First-principles data

## GaS [R-3m], sheet, 1 layer
hybrid DFT (HSE06) results
theoretical smallest direct gap: 3.618 eV
experiment: GaS (3-layer polytype, R-3m): band gap 2.55 eV (film, room-temperature photoluminescence)